Calculated properties

TlMgPS4 in I-4 | HSE06 | theoretical minimum direct band gap 3.06 eV
tetragonal TaTiCrO6 in P42nm, No. 102 | r2SCAN+U | theoretical minimum direct band gap 2.37 eV
KIOF4 in P21/m | HSE06 | theoretical minimum direct band gap 6.75 eV
rhombohedral Cr3ScMg2S8 in R-3m, No. 166 | HSE06 | theoretical minimum direct band gap 2.89 eV
tetragonal PtZnO2 in P42/mmc, No. 131 | HSE06 | theoretical minimum direct band gap 2.31 eV
CuAlCl4 in P3121 | HSE06 | theoretical minimum direct band gap 4.66 eV; vs observed: CuAlCl4 (P-42c): optical gap 4.3 eV (powder, diffuse reflectance edge)
LiCa2FeN2 in P42/mcm | HSE06 | theoretical minimum direct band gap 1.43 eV | theoretical density 3.02 g/cm3
cubic FeCs2BO4 in F-43m, No. 216 | r2SCAN+U | theoretical minimum direct band gap 2.88 eV
tetragonal MnSe in P4/nmm, No. 129 | HSE06 | theoretical minimum direct band gap 3.41 eV | theoretical density 4.07 g/cm3; vs observed: MnSe (F-43m): band gap 3.4 eV (film); MnSe (cubic, Fm-3m): density 5.45 g/cm³ (298 K)
orthorhombic SnPbBr4 in Pmc21, No. 26 | HSE06 | theoretical minimum direct band gap 3.70 eV
orthorhombic HfAg2Cs2Te4 in C222, No. 21 | HSE06 | theoretical minimum direct band gap 2.56 eV
TlLuS2 in P63/mmc | HSE06 | theoretical minimum direct band gap 2.90 eV